GaB2P3 in P3m1, +0.8% biaxial strain in the (0001) plane; PBEsol; volume 14 Å³/atom
AlV4TiC2 in P-6m2, No. 187; MACE-MPA-0 (machine-learned potential) (remark: without LO-TO splitting); highest zone-center phonon frequency 594 cm-1
ordered InP0.6As0.4 in I-4m2, No. 119; GFN1-xTB (tight binding); lowest optical phonon at the zone centre (negative if imaginary) 30.34 cm⁻¹
ZrPd3B in Pm-3m; GAM; volume 15 Å³/atom
ordered CaS0.2Se0.8 in Immm, No. 71; PET-OMAD-S (machine-learned potential) (remark: without LO-TO splitting); highest zone-center phonon frequency 262 cm-1
AlN in P42/mnm, No. 136, +1.5% axial strain in the [110] direction; PBEsol; volume 11 Å³/atom; vs observed: unstrained AlN (P63mc): volume = 10.43 Å³/atom (diffraction)
4H-ZnS, strained +2.25% in shear between [1-100] and [11-20]; r2SCAN; lowest optical phonon at the zone centre (negative if imaginary) 56.36 cm⁻¹; mean electronic relative permittivity 5.412; long-wavelength refractive index (mean over directions) 2.326; vs observed: unstrained ZnS (phase not stated): electronic permittivity = 5.1; unstrained ZnS (β, F-43m): refractive index = 2.3 (300 K)
Cu4ZrMg in F-43m, No. 216; vdW-DF-C09; density of states within about 0.2 eV of the Fermi level 0.441 states/eV per atom
Sn2Zn2P3As in C2, No. 5; PET-MAD-S 1.6 (machine-learned potential); shear modulus (Hill average) 37.28 GPa; Young's modulus (Hill average) 93.69 GPa; Poisson's ratio (Hill average) 0.256; longitudinal speed of sound in a polycrystal 4.882 km/s; transverse speed of sound in a polycrystal 2.794 km/s; elastic Debye temperature 323.6 K
Na2RbF3 in Immm, No. 71; r2SCAN+D3(BJ); computed band gap 6.4 eV
SnCdLiNaTe4 in I-4, No. 82; SOGGA11; volume 38 Å³/atom
ZnVBr4 in C2/m, No. 12; r2SCAN+D3(BJ) (remark: not the ground state); mean distance from the Zn site to its 6 nearest neighbours 2.619 Å